Na2PbO2 (space group C2/c); HSE03; theoretical direct gap E_g,dir 2.763 eV
YCo5 (space group P6/mmm), uniaxially strained by -2.25% along [0001]; SevenNet-0 (machine-learned potential); strain energy per atom 3.799 meV/atom; uniaxial stress σ (positive in tension) -3.880 GPa
Ta2NbAsO10 (space group Amm2); PET-OMat-S+D3(BJ) (machine-learned potential); atomic volume 16.2 A^3/atom
Sr2HfTiO6 (space group Fm-3m), +1.6% biaxial strain in the (111) plane; DFT (PBE); atomic volume 13.4 A^3/atom
ZrTiN2 (space group P4/mmm), (001) in-plane biaxial strain of -2.4%; DFT (PBE); atomic volume 10.6 A^3/atom
thortveitite-type Zn2V2O7, (010) in-plane biaxial strain of +3%; DFT (PBEsol); electron effective mass 1.28 m_0
Li2TaNbO6 (space group C2/m); MACE-MPA-0 (machine-learned potential); atomic volume 12.6 A^3/atom
LiS2O2Cl (space group Imm2); PBEsol+D3; heat of formation 0.09 eV atom⁻¹
Na5H7Se4O18 (space group P-1), (010) in-plane biaxial strain of +1.2%; DFT (r2SCAN); atomic volume 11.8 A^3/atom; vs measured: unstrained Na5H7Se4O18 (P-1): volume = 11.94 Å³/atom (diffraction)
InAgAu2Sn2 (space group Immm); DFT (LDA); DOS within ~0.2 eV of E_F 0.419 states/eV per atom
NiCu2Zn (space group P4/mmm); DFT (PBEsol); DOS within ~0.2 eV of E_F 0.280 states/eV per atom; ⟨v_F⟩ 6.338 10⁵ m/s; direction-averaged Drude plasma frequency 5.877 eV; free-carrier plasma energy in the ab plane 6.488 eV; intraband plasma frequency ω_p (E ∥ c) 4.408 eV; ρ_0λ averaged over transport directions 11.37 10⁻¹⁶ Ω m²
SnGeO4 (space group Pmn21), -1% biaxial strain in the (010) plane; vdW-DF-cx; hole eff. mass (directional harmonic avg.) 1.848 m_0; strain energy per atom 1.070 meV/atom; ⟨σ_∥⟩ (tension positive) -1.937 GPa